First-principles data

With DFT-PBEsol, we obtain for the Te$_{As}$ defect (site 2 of 2) in ordered AlP$_{0.25}$As$_{0.75}$ [Pmm2, #25] (on 1 of 12 sublattice sites) (remark: doubtful) a ΔE$_{sub}$ of 1.10 eV.
Calculations on the barium titanium niobium oxide Ba$_3$TiNb$_2$O$_9$ [P$\bar{3}$m1, #164] with SevenNet-l3i5 (machine-learned potential) yield an atomic volume of 14.0 Å3/atom.
Calculations on the (0001) face of ilmenite-type LN [R$\bar{3}$, #148] (9.5 Å thick) with PBE+D2 yield an ionization potential (IP) of 6.74 eV.
Calculations on Mg3Zn4O7 [Cm] with DFT-PBEsol yield a lattice constant a of 13.97 Å, a cell parameter along the b axis of 3.238 Å, a unit-cell edge length c of 7.907 Å and a conventional unit cell angle β of 111.9 degrees.
Calculations on the (001) face of intermetallic Co$_3$Cu$_2$ [Immm, #71] (6.3 Å thick) with DFT-PBE yield a net magnetic moment μ of 1.02 μB/atom.
With PBE+D3(BJ), we obtain for the (110) face of ordered Mg$_{0.5}$Cd$_{0.5}$Se [I$\bar{4}$2d, #122] (8.5 Å thick) a conduction band minimum below the vacuum level of 3.82 eV.
Calculations on the scandium aluminum indium nitride Sc$_4$AlInN$_6$ [Cm, #8] with DFT-PBEsol yield an average distance from In to its 6 nearest neighbors of 2.289 Å and an average distance from Al to its 6 nearest neighbors of 2.148 Å.
Calculations on the Fe$_{Ir}$ defect in tantalum iridium silicide TaIrSi [Pnma, #62] (on 1 of 8 sublattice sites) with optB88-vdW yield a DOS within ~0.4 eV of E$_F$ of 0.367 states/eV per atom.
With DFT (LDA), we obtain for the Zn$_{Ga}$ defect (site 2 of 3) in intermetallic ZrGa$_2$ [Cmmm, #65] (12.5% Zn doping) a DOS within ~0.4 eV of E$_F$ of 0.415 states/eV per atom.
With DFT-PBEsol, we obtain for the (010) face of magnesium cobalt fluoride MgCoF$_4$ [Cmmm, #65] (13.2 Å thick) a surface energy σ of 0.60 J m-2.
With DFT (LDA), we obtain for tantalum arsenide (TaAs) [I4$_1$md, #109] an atomic volume of 16.8 Å3/atom.
Calculations on the (110) surface of TiAl [Pmmm] (7.1 Å film) with MACE-MPA-0 (machine-learned potential) yield a surface energy σ of 1.30 J m-2.
With DFT-r2SCAN, we obtain for the thorium copper germanide ThCu$_2$Ge$_2$ [I4/mmm, #139] a DOS within ~0.2 eV of E$_F$ of 0.310 states/eV per atom.
With DFT-PBEsol, we obtain for the Hg$_{In}$ defect in zinc-blende indium bismuthide (on 1 of 16 sublattice sites) a lattice constant a of 6.693 Å, an average distance from the dopant site to its 4 nearest neighbors of 2.861 Å and an atomic volume change ΔΩ/Ω$_0$ of -0.385 %.
With DFT-PBEsol, we obtain for the sodium copper palladium fluoride Na$_4$CuPdF$_8$ [P$\bar{1}$, #2] a bulk modulus B of 40 GPa.
With DFT-PBEsol, we obtain for the (110) face of titanium mononitride (TiN) (7.5 Å thick) (remark: doubtful: it includes the strain energy of another functional's geometry) a surface energy σ of 3.01 J m-2.
With HSE06@PBE, we obtain for the (0001) face of hexagonal germanium oxide (7.7 Å thick) a calculated E$_g$^dir of 4.270 eV. Measurements on bulk GeO2 (hexagonal, quartz type, P3121) find a band gap of 6.6 eV.
Calculations on scheelite-type sodium perrhenate with DFT (LDA) yield a calculated widest DOS gap near the Fermi level E$_F$ of 3.578 eV and a calculated occupied-unoccupied gap of 3.578 eV.
With LAK, we obtain for the (100) face of ordered Sn$_{0.25}$Si$_{0.75}$ [C2/m, #12] (6.6 Å thick hydrogen-passivated film) a calculated E$_g$^dir of 1.741 eV.
With r2SCAN+rVV10, we obtain for intermetallic IrRh$_2$Co$_3$ [P1, #1] a DOS within ~0.4 eV of E$_F$ of 0.943 states/eV per atom, a near-E$_F$ spin polarization of -26.62 % and a largest single-site spin moment (m$_{max}$) of 2.165 Bohr magnetons.
Calculations on yttrium(III) chloride (YCl$_3$) [C2/m, #12] with r2SCAN+D3(BJ) yield a calculated E$_g$^dir of 5.178 eV.
Calculations on ordered Si$_{2.5}$Ge$_{0.5}$N$_4$ [Pm, #6] with DFT-PBEsol yield an average distance from Si to its 4 nearest neighbors of 1.744 Å and an average distance from Ge to its 4 nearest neighbors of 1.816 Å.
With DFT-PBE, we obtain for a thin (100)-oriented layer of yttrium aluminum tin germanide Y$_2$AlSnGe$_2$ (~10 Å thick, indexed on the ordered crystal's axes, outermost Y replaced by La) a ⟨d$_{NN}$⟩ of 2.897 Å, a vertical height h between the lowest and highest atoms of 8.909 Å and a distance from a substituted site to the nearest host atom in the film of 2.973 Å.
With vdW-DF-C09, we obtain for the (100) face of nickel monoaluminide (NiAl) [C2/m, #12] (21.4 Å thick) (remark: doubtful: it includes the strain energy of another functional's geometry) a surface energy σ of 2.45 J m-2.
Calculations on the strontium gallium vanadium oxide Sr$_2$GaVO$_6$ [Fm$\bar{3}$m, #225] with DFT-PBEsol yield an electron band mass of 1.53 m_0.
Calculations on the (110) face of barium disilicide (BaSi$_2$) [I4$_1$/amd, #141] (8.3 Å thick) with DFT-PBE yield a surface energy σ of 0.56 J m-2.
With DFT-PBE, we obtain for the B$_{C}$ defect in zinc-blende tantalum monocarbide (on 1 of 16 sublattice sites) a lattice constant a of 4.839 Å, an average distance from the dopant site to its 4 nearest neighbors of 2.154 Å and an atomic volume change ΔΩ/Ω$_0$ of 0.632 %.
With DFT-PBEsol, we obtain for the (010) face of Hf$_2$CN [Pmmn, #59] (9.1 Å thick) a ⟨d$_{NN}$⟩ of 2.191 Å, a slab thickness between the outermost nuclei of 6.893 Å and a minimum distance between any two atoms of 2.091 Å.
With DFT (LDA), we obtain for the (100) face of monoclinic GaAlO$_3$ [C2/m, #12] (5.8 Å thick) a surface energy σ of 0.88 J m-2.
With HSE06@PBE, we obtain for the (010) face of zinc germanium nitride (ZnGeN$_2$) [P2$_1$/c, #14] (6.4 Å thick) a calculated E$_g$^dir of 2.918 eV. Measurements on bulk ZnGeN2 (Pna21) find a band gap of 3.42 eV (powder).
With SevenNet-l3i5 (machine-learned potential), we obtain for the (100) face of ordered Si$_{1.5}$Ge$_{0.5}$C [I$\bar{4}$m2, #119] (4.9 Å thick) a surface energy σ of 1.36 J m-2.
Calculations on LaYO3 [P-3m1] with MACE-MPA-0 (machine-learned potential) yield an atomic volume of 15.2 Å3/atom.